[r2SCAN meta-GGA] Cu2CdSiS4 (No. 7): volume = 19.2 Å³/atom [experiment: Cu2CdSiS4 (Pmn21): volume 19.24 Å³/atom (diffraction)]
[DFT-LDA] BiBr3 (No. 12), +1% isotropic strain within the (001) plane: volume = 31.5 Å³/atom [experiment: unstrained BiBr3 (C2/m): volume 36.37 Å³/atom (diffraction)]
[DFT (PBEsol)] Pb3S2Se (Cmcm): volume = 32.3 Å³/atom
[MS0] HfZrN2O (I4mm), at 6 GPa: volume = 16.8 Å³/atom